Computed values

compound; space group; system; theory; calculated bandgap [eV]; experiment
CuOScSe; Pmm2, No. 25; on the lattice of ScCuOTe; PBE0; 1.6; -
Al2GaN3; Immm, No. 71; +1% biaxial strain in the (001) plane; HSE06@PBE; 3.7; Al2GaN3 (alloy, P63mc): band gap = 4.87 eV (film, optical transmittance and reflectance)
Ga3InSe3Te; P3m1, No. 156; -2.4% biaxial strain in the (0001) plane, other dimensions held; PBE0@PBE; 2.1; -
PdPtSi4Ti2; Pm, No. 6; -3.6% biaxial strain in the (100) plane, other dimensions held; rVV10; 0.0; -
O6Pb2TiZr; P4mm, No. 99; -; DFT (PBEsol); 2.3; -
BiNbSi2; P63mc, No. 186; -; DFT (PBE); 0.0; -
AlInPSb; Pmm2, No. 25; +2% biaxial strain in the (001) plane; GW (G₀W₀@PBE); 0.7; -
rock-salt InAs; Fm-3m; -; HSEsol; 0.0; InAs (zincblende, F-43m): band gap = 0.36 eV (300 K, direct)
Ba2BiO6Y; P4/mmm, No. 123; P4/mmm order with 33% unlike pairs; DFT-LDA; 0.0; -
Rb2TaNbO6; Pm; -; PBE0@PBE; 4.6; -
AsNbSe4; -; atomically thin sheet; DFT-LDA; 0.0; -
Pb2SnTiO6; P21/c; -; DFT (PBEsol); 1.5; -
Br3ClCs4; Cmmm, No. 65; -1.5% biaxial strain in the (001) plane, other dimensions held; HSE06@PBE; 5.6; -
CN4Si2; Aea2, No. 41; -; PBE0@PBE; 6.5; -
Cl4Cs6O; R-3c, No. 167; -; HSE06@PBE; 3.7; -
Ga2Al2P3As; Amm2; -1.2% uniaxial strain along [010]; HSE06@PBE; 2.0; -
In2SeS; -; sheet, -2% biaxial strain in its plane; DFT (PBE); 1.9; -
Cs2LiBiCl6; P4/mmm; -; HSE06@PBE; 2.1; -
CNNbTa; P3m1, No. 156; +1.2% uniaxial strain along [0001]; AM05; 0.0; -
cubic PSn; -; -; BLYP; 0.0; -
WO3; P4/nmm; -3% biaxial strain in the (110) plane; GW (G₀W₀@PBE); 1.2; unstrained WO3 (γ, monoclinic I): band gap = 2.6 eV (298 K)
PbSb2Te4; -; sheet; HSE06@PBE; 1.2; -
CuAu-ordered AlGaN2; -; -; GW (G₀W₀@PBE); 4.3; -
Nb2S5; I4/mmm, No. 139; at 7.5 GPa; r2SCAN meta-GGA; 0.0; -